Calculated properties

PBE run on MgZnSe2 (P3m1) finished: calculated direct band gap = 1.556 eV
PBEsol run on YRh₅ (P6/mmm, No. 191) finished: density of electronic states g(E) within roughly 0.2 eV on either side of the Fermi level = 1.245 states/eV per atom
PBE run on WMoSe₄ (P3̄m1, No. 164) finished: hole effective mass (harmonic mean over directions) = 0.970 m0
MS2 run on SnGe (P6₃mc, No. 186) finished: density of electronic states g(E) within roughly 0.2 eV on either side of the Fermi level = 0.024 states/eV per atom
PBEsol run on Ga3BP3Sb (P3m1) finished: density of electronic states g(E) within roughly 0.2 eV on either side of the Fermi level = 0.162 states/eV per atom
PBEsol run on MnCoS (F4̄3m, No. 216), at 1.5 GPa finished: lattice constant a = 5.329 angstrom, ρ_calc = 6.406 g/cm^3, mean nearest-neighbor separation = 2.307 angstrom, shortest Mn–neighbor distance in the first coordination shell = 2.307 angstrom, longest Mn–neighbour distance in the first coordination sphere = 2.307 angstrom, volumetric strain = -0.944 %
PBE run on LiAgGeO₃ (Pmm2, No. 25), +1% uniaxial strain along [001] finished: volume = 14.1 Å³/atom
PBEsol run on CoCu₃Al₈ (C2, No. 5) finished: volume = 14.2 Å³/atom
PBEsol run on CrMo3N2 (C2/m), on the lattice of WMo3N2 (remark: doubtful) finished: calculated band gap = 0.00 eV
PBE run on Ga₂AlPAs₂ (P3m1, No. 156) finished: C13 = 31.09 GPa, C33 = 141.3 GPa, C44 = 38.25 GPa
r2SCAN run on LaMnO3 (R-3c) finished: net magnetic moment μ = 0.80 μB per atom
AM05 run on beta-silicon nitride, started as P63 (remark: doubtful: it includes the strain energy of another functional's geometry) finished: formation energy per atom = -1.15 eV atom⁻¹ [measured: formation enthalpy -828 kJ/mol, or -1.226 eV/atom (powder, 298.15 K, fluorine combustion calorimetry)]
vdW-DF run on MgZrCSe (P3m1) finished: formation energy per atom = -0.38 eV atom⁻¹
PBE run on Fe₃CoPt₃ (Cm, No. 8) finished: net magnetic moment μ = 1.59 μB per atom
MACE-MPA-0 (machine-learned potential) run on TiSiC₂ (P3m1, No. 156), -3% uniaxial strain along [0001] finished: E_strain = 7.855 meV/atom, longitudinal stress in uniaxial tension (+) or compression (−) = -6.840 GPa
PBEsol run on Bi2Se3, sheet finished: EA = 5.00 eV
MACE-MPA-0 (machine-learned potential) run on Rb₄FeSbCl₁₂ (P4/mmm, No. 123), -3% biaxial strain in the (001) plane finished: E_strain = 3.108 meV/atom, average in-plane stress (tensile positive) = -0.453 GPa
PBE run on Ti3NbO8 (P2/m), +1.5% biaxial strain in the (100) plane finished: longest O–neighbour distance in the first coordination sphere = 2.089 angstrom, strain perpendicular to the (100) plane = -1.791 %
HSE06@PBE run on In₂GeSiO₇ (Pm, No. 6) finished: calculated direct band gap = 3.409 eV
MACE-MPA-0 (machine-learned potential) run on Ba₂ScNbO₆ (P4/mmm, No. 123) finished: volume = 14.6 Å³/atom
PBE run on AlInCu₂ (P2/m, No. 10) finished: bulk modulus B_0 = 78 GPa
PBE run on MnPtGe (P-62m) finished: lattice constant a = 6.611 angstrom, c = 3.685 angstrom
HSE06@PBE run on CsO (cesium peroxide) (Immm, No. 71), at 1 GPa finished: calculated band gap = 3.33 eV
PBE+U run on cubic cesium manganese fluoride (Pm3̄m, No. 221) finished: calculated band gap = 4.92 eV
PBEsol run on Rb₂K₃Cl₅ (C2/m, No. 12), -2% biaxial strain in the (001) plane finished: longest Rb–neighbour distance in the first coordination sphere = 3.399 angstrom, strain perpendicular to the (001) plane = 2.318 %
HSE06@PBE run on BaSrMg₄As₄ (P3̄m1, No. 164) finished: calculated direct band gap = 2.091 eV
PBE run on MoSe2, sheet finished: VBM depth below vacuum = 5.32 eV
EAM (force field) run on Co₂Cu₃ (R3̄m, No. 166) finished: bulk modulus B_0 = 140 GPa
PBE run on alpha-cesium lead iodide (Pm3̄m, No. 221) finished: bulk modulus B_0 = 15 GPa [measured: CsPbI3 (orthorhombic Pnma): bulk modulus 27.7 GPa (298 K, synchrotron XRD)]
r2SCAN run on antifluorite lithium oxide, +3.6% biaxial strain in the (110) plane finished: calculated band gap = 5.47 eV [measured: unstrained Li2O (Fm-3m): band gap 8.0 eV (single crystal)]
r2SCAN+rVV10 run on brannerite-type zinc metavanadate, at 4 GPa finished: calculated direct band gap = 2.381 eV [measured: ZnV2O6 (C2/m) at ambient pressure: smallest direct gap 2.6 eV (powder, diffuse reflectance)]
PBEsol run on HfZrO₄ (HZO) (P2₁/m, No. 11) finished: volume = 11.0 Å³/atom